Calculated properties

Compound  Space group  System  Theory  Remark  Result  lab value
NiCu2 intermetallic  No. 164  -  SCAN  -  electronic DOS in a window of about ±0.2 eV centered on the Fermi energy 0.568 states/eV per atom; mean Fermi velocity ⟨vF⟩ 4.999 10⁵ m/s  -
Pt3Sn2Pb  R32  -  r²SCAN+rVV10  -  volume 20.7 A^3/atom  -
Mg2CdZnTe4  R3m  -  DFT-LDA  -  electronic DOS in a window of about ±0.2 eV centered on the Fermi energy 0.368 states/eV per atom  -
CsClF2  No. 12  -  DFT (PBEsol)  -  Hill shear modulus 3.02 GPa; Hill Young's modulus EH 8.27 GPa; polycrystalline Poisson's ratio ν (Hill average) 0.369; speed of sound (longitudinal, polycrystalline) 2.187 km/s; transverse wave speed cT in a polycrystalline solid 0.996 km/s  -
NaMnCl3  R-3  +3% biaxial strain in the (11-20) plane, other dimensions held  SevenNet-l3i5 (machine-learned potential)  without LO-TO splitting  top zone-centre optical mode 224 cm-1  -
Ti2InZn intermetallic  No. 123  -  MS1  -  formation energy -0.25 eV per atom  -
Sr4GeTeI2  No. 10  -  rev-vdW-DF2  without LO-TO splitting  top zone-centre optical mode 161 cm-1  -
barium strontium calcium oxide BaSr2Ca2O5  No. 12  -  rigid-ion Morse (force field)  -  bulk modulus B0 82 GPa  -
WFe2Ni intermetallic  No. 123  -  PET-OMat-S (machine-learned potential)  -  volume 11.7 A^3/atom  -
Zn4SeS2Te  No. 82  ε_biax = -2% in the (100) plane  DFT (PBEsol)  -  computed smallest direct gap 1.440 eV  -
SrZrPt2 intermetallic  No. 123  -  HSE06 hybrid DFT  without LO-TO splitting  top zone-centre optical mode 191 cm-1  -
InSbSe3  No. 36  -  PET-OMat-S+D3(BJ) (machine-learned potential)  -  formation energy -0.38 eV per atom  -
BaHfN2  I-42d  -  HSE06 hybrid DFT  -  computed smallest direct gap 3.100 eV  BaHfN2 (P4/nmm): smallest direct gap = 2.18 eV (298 K, diffuse reflectance)
K2ZnSiS4  No. 82  -  DFT (PBEsol)  -  volume 23.9 A^3/atom  -
lanthanum copper silicide La2CuSi  No. 47  -  HSE06 hybrid DFT  -  formation energy -0.38 eV per atom  -
Al8P7As  R3m  -  DFT (PBEsol)  -  mh* (harmonic average over directions) 0.408 m_e; Hill shear modulus 44.88 GPa; Hill Young's modulus EH 114.5 GPa; elastic constant C11 153.6 GPa; elastic constant C12 55.39 GPa  -